{"formula": "orthorhombic HgZn2SeTe2", "sg": "Imm2, orthorhombic", "case": "-0.5% axial strain in the [010] direction", "xc": "Stillinger-Weber (force field)", "mean atomic volume [A^3/atom]": 28}
{"formula": "cubic Tl2SiCl6", "sg": "Fm-3m, cubic", "xc": "r2SCAN", "softest optical mode frequency at q = 0 (negative if unstable) [cm-1]": 32.65}
{"formula": "Sn3SeS5", "sg": "R3", "xc": "rVV10", "formation energy from the elements [eV per atom]": -0.5}
{"formula": "WRu2Cu", "sg": "Ama2", "xc": "HSE06", "calculated band gap Eg [eV]": 0.0}
{"formula": "trigonal GeGaAsSe", "sg": "P3m1, trigonal", "xc": "r2SCAN+D3(BJ)", "volumetric mass density [g/cm^3]": 5.036, "avg. NN distance rNN [Å]": 2.438, "lattice parameter along the a axis [Å]": 3.775, "c [Å]": 7.915, "⟨dNN⟩ (Se site, 3-fold coordination) [Å]": 2.456}
{"formula": "orthorhombic Ir5Si", "sg": "Cmmm, orthorhombic", "xc": "PBEsol", "mean atomic volume [A^3/atom]": 14}
{"formula": "tetragonal MgZnO2", "sg": "P-4m2, tetragonal", "case": "at a pressure of 5 GPa", "xc": "r2SCAN", "ΔV/V [%]": -3.284}
{"formula": "orthorhombic Y2Ir2Cu", "sg": "Immm, orthorhombic", "case": "-1.5% axial strain in the [010] direction", "xc": "r2SCAN", "softest optical mode frequency at q = 0 (negative if unstable) [cm-1]": 88.02}
{"formula": "trigonal GaB3As3Sb", "sg": "P3m1, trigonal", "xc": "B3PW91", "calculated band gap Eg [eV]": 1.1}
{"formula": "tetragonal NbSiAs", "sg": "P4/nmm, tetragonal", "case": "-3% equibiaxial strain in (110)", "xc": "r2SCAN", "lattice parameter along the a axis [Å]": 3.473, "c [Å]": 7.684, "volumetric mass density [g/cm^3]": 7.025, "avg. NN distance rNN [Å]": 2.539, "shortest center-to-vertex distance in the Nb coordination polyhedron [Å]": 2.608, "longest Nb bond length in the first coordination shell [Å]": 2.741, "experiment": "unstrained NbSiAs (P4/nmm): a = 3.491, c = 7.899 Å (diffraction)"}
{"formula": "trigonal AlAsSiSe", "sg": "P3m1, trigonal", "xc": "optB88-vdW", "softest optical mode frequency at q = 0 (negative if unstable) [cm-1]": 67.59}
{"formula": "ZrTiSe3S3", "sg": "Pm", "xc": "SCAN+rVV10", "formation energy from the elements [eV per atom]": -1.2}